First-principles data

We ran HSE06 on Sr$_{2}$YSbO$_{6}$ [R$\bar{3}$, No. 148] and found that its computed lowest direct bandgap is 5.90 eV.
When MoB2O6 [Cm] is calculated with HSE06, the computed lowest direct bandgap is 4.68 eV.
When TlGeCl$_{3}$ [P2$_{1}$/m, No. 11] is calculated with HSE06, the computed lowest direct bandgap is 4.01 eV.
When BaBi$_{2}$O$_{4}$ [C2/m, No. 12] is calculated with HSE06, the computed lowest direct bandgap is 3.92 eV.
We ran HSE06 on Rb2(N3)Br [Pmc21] and found that its computed lowest direct bandgap is 5.43 eV.
When K$_{2}$SrO$_{2}$ [Ibam, No. 72] is calculated with HSE06, the computed lowest direct bandgap is 3.01 eV, the D$_{calc}$ is 2.87 g/cc and the decomposition energy ΔE$_{d}$ (compound minus competing phases) is 92 meV per atom.
We ran r2SCAN+rVV10 on Tl$_{2}$SnS$_{3}$ [C2/m, No. 12] and found that its computed lowest direct bandgap is 1.10 eV. As measured, it has a band gap of 1.44 eV (monoclinic).
We ran HSE06 on Rb$_{2}$PtF$_{6}$ [P$\bar{3}$m1, No. 164] and found that its computed lowest direct bandgap is 4.93 eV.
When KTeSe [P4$_{1}$2$_{1}$2, No. 92] is calculated with HSE06, the computed lowest direct bandgap is 2.23 eV.
When PdP$_{4}$S$_{5}$ [Cm, No. 8] is calculated with r2SCAN+rVV10, the computed lowest direct bandgap is 1.35 eV.
We ran HSE06 on LaBiO$_{2}$Se [I4mm, No. 107] and found that its computed lowest direct bandgap is 2.30 eV.
When gurimite (Ba$_{3}$V$_{2}$O$_{8}$) is calculated with HSE06, the computed lowest direct bandgap is 5.55 eV. When it is measured, the band gap is 3.8 eV (powder, diffuse reflectance).
We ran PBE on LaSBr [P4/nmm, No. 129] and found that its computed lowest direct bandgap is 2.74 eV.
When 3R-MoSe2 [R3m] is calculated with HSE06, the computed lowest direct bandgap is 1.80 eV. In experiments on MoSe2 (P63/mmc), the smallest direct gap is 1.47 eV (single crystal, optical absorption).
We ran HSE06 on AgLa₃S₇Sn [P6₃] and found that its computed lowest direct bandgap is 3.08 eV.
When CdGaSbTe [R3m, No. 160] is calculated with HSE06, the computed lowest direct bandgap is 0.69 eV.